First-principles data

When orthorhombic AgFeOBr2 in Pmmn is calculated with r2SCAN+U+rVV10, the magnetization M is 0.00 μB per atom.
When Na2Te in Fm-3m is calculated with r2SCAN+rVV10, the mean atomic volume is 31.6 A^3/atom. In experiments on it, the volume is 32.60 Å³/atom (diffraction).
When CaBeSi in P63/mmc (compare: mixture) is calculated with GGA-PBEsol, the V_PBEsol is 18.43 A^3/atom and the PBEsol formation energy is -0.363 eV atom⁻¹.
We ran r²SCAN on tetragonal NaPtBi in P4/nmm and found that its calculated E_gap is 0.00 eV.
We ran r²SCAN on hexagonal CaPt5 in P6/mmm and found that its magnetization M is 0.00 μB per atom.
We ran r2SCAN+U on monoclinic CoTcCl6 in C2/c and found that its magnetization M is 0.00 μB per atom.
When orthorhombic LaGaO3 in Pnma is calculated with r²SCAN, the density is 7.21 g/cm³, the signed distance to the hull of all other phases (positive above) is -16 meV per atom and the cohesive energy (E_coh) is 6.02 eV atom⁻¹. Experimentally, LaGaO3 (Pnma) has a density of 7.208 g/cm³ (perovskite, from unit-cell volume).
We ran GGA-PBE on rhombohedral Y2O3 in R-3c and found that its ΔH_f is -3.52 eV atom⁻¹. In the lab, Y2O3 (cubic, Ia-3) shows a formation enthalpy of -455.4 kcal/mol (298 K).